We ran HSE06 on K2NiSiSe4 [P1] and found that its calculated Eg (direct) is 2.36 eV. We ran HSE06 on SnSe (tin selenide) [#156] and found that its calculated Eg (direct) is 1.10 eV. In experiments on SnSe (orthorhombic layered Pmcn, Pnma), the smallest direct gap is 1.05 eV (300 K, polarised white-light reflection/transmission). When Li3Cu3O4 [Cmmm] is calculated with r2SCAN, the calculated Eg (direct) is 0.67 eV. When MoH2S2 [#187] is calculated with HSE06, the calculated Eg (direct) is 2.16 eV. When NaAcSe2 [P-3m1] is calculated with HSE06, the calculated Eg (direct) is 3.38 eV. We ran HSE06 on Rb2LiAlF6 [#166] and found that its calculated Eg (direct) is 9.97 eV. When Cs2KTlCl6 [#225] is calculated with HSEsol, the calculated Eg (direct) is 3.87 eV, the calculated energy gap including spin-orbit interaction is 3.80 eV, the calculated density is 3.60 g/cm³ and the ΔE vs. competing phases is 12 meV per atom. We ran HSE06 on Ca(N3)2 (calcium azide) [#70] and found that its calculated Eg (direct) is 4.80 eV. We ran r2SCAN+U on FeBO3 [Pnma] and found that its calculated Eg (direct) is 2.52 eV. We ran HSEsol on RbCu4Br5 [F-43m] and found that its calculated Eg (direct) is 1.96 eV, its calculated density is 4.60 g/cm³ and its ΔE vs. competing phases is 124 meV per atom. We ran HSE06 on Cs2KBiF6 [#87] and found that its calculated Eg (direct) is 6.50 eV. When SrPbLu2O6 [#146] is calculated with HSE06, the calculated Eg (direct) is 3.75 eV.